Calculated properties

Calculations on a (104)-oriented surface of Cs₈PdI₆ (P4/mmm, tetragonal) with r2SCAN+rVV10 (remark: may be polar) yield a surface energy γ of 0.24 J/m^2.
Calculations on AgIn₅V₆O₂₄ (P1̄, triclinic) with r2SCAN+U yield a calculated band gap of 0.86 eV.
With r2SCAN+rVV10, we obtain for Mg2SnSe4 (P4122) an average volume per atom of 24.8 Å³/atom.
With r2SCAN, we obtain for Hf₃In₂N₂ (R3̄m, rhombohedral) an average volume per atom of 16.4 Å³/atom.
With r2SCAN, we obtain for NaSr₄GeSe₄ (P4̄, tetragonal) a compression modulus of 36 GPa.
Calculations on copper germanate (C2/m, monoclinic) with r2SCAN+U+rVV10 yield an average volume per atom of 11.3 Å³/atom. When CuGeO3 (Pmma) is measured, the volume is 11.95 Å³/atom (diffraction).
Calculations on the (10-10) surface of Zr2InN (P63/mmc) with r2SCAN yield a surface energy γ of 1.47 J/m^2.
Calculations on PdSiSe₃ (Pnnm, orthorhombic) with r2SCAN+rVV10 yield a net spin moment of 0.00 μB per atom.
With PBEsol, we obtain for NaSr₆O₆(O₂) (P2₁/m, monoclinic) an average surface energy of the equilibrium crystal shape of 0.26 J/m^2, a relative area of the most exposed facet family in the Wulff construction of 64 %, a flatness of the Wulff construction of 3.63, an elongation of the equilibrium crystal habit of 1, a particle sphericity from the Wulff construction of 0.66 and an E_f of a 5 nm nanoparticle of -2.342 eV atom⁻¹.
Calculations on a (111)-oriented surface of Zr₂NbGe₂ (P4/mbm, tetragonal) with r2SCAN yield a surface energy γ of 2.04 J/m^2.
With r2SCAN+rVV10, we obtain for CsCuMgTe2 (I-4m2) an average volume per atom of 30.9 Å³/atom.
With r2SCAN, we obtain for a (105)-oriented surface of Zr₂AgH₃ (P4/nmm, tetragonal) a surface energy γ of 1.50 J/m^2.
Calculations on Nb₄KrF₂₂ (P1, triclinic) with r2SCAN+rVV10 yield a modulus of rigidity of 8 GPa and a Young's modulus of 20 GPa.
With r2SCAN, we obtain for NaBiSiO5 (Pna21) a net spin moment of 0.00 μB per atom.
Calculations on Sc2VTe3 (P63/mcm) with r2SCAN+rVV10 yield a net spin moment of 0.00 μB per atom.
Calculations on zinc oxide (Immm, orthorhombic) with DD-r2SCANH with spin-orbit coupling yield a calculated band gap of 2.91 eV. Experiment gives ZnO (P63mc) a band gap of 3.2 eV (bulk).
Calculations on Sr₅In₄ (Pnma, orthorhombic) with r2SCAN yield a compression modulus of 22 GPa.
With r2SCAN+D4, we obtain for Ta₂WSeS₅ (Cm, monoclinic) an energy cost of exfoliation per unit area (ΔE_exf) of 19.5 meV/Å^2 and an E_exf (no vdW term) of 5.3 meV/Å^2.
With r2SCAN, we obtain for SrCuZnGaS₄ (P3₁, trigonal) an average volume per atom of 21.2 Å³/atom.
Calculations on a (112̄0)-oriented surface of Cs₃Bi₅O₉ (P31m, trigonal) with r2SCAN+rVV10 (remark: may be polar) yield a surface energy γ of 0.37 J/m^2.
With HSE06, we obtain for Ca3Sn2O7 (Cmc21) a formation energy from the elements of -2.41 eV atom⁻¹.
With r2SCAN, we obtain for MoBeSi (Pnma) a density of 6.08 g/cm^3, a signed distance to the hull of all other phases (positive above) of 127 meV/atom, a cohesive energy of the solid of 4.99 eV atom⁻¹ and a total DOS at the Fermi energy of 0.06 per eV per atom.
With r2SCAN, we obtain for a (213)-oriented surface of ZrGaAl₂ (I4/mmm, tetragonal) a surface energy γ of 1.65 J/m^2.
With r2SCAN, we obtain for SrHfP2 (R-3m) an average volume per atom of 22.7 Å³/atom.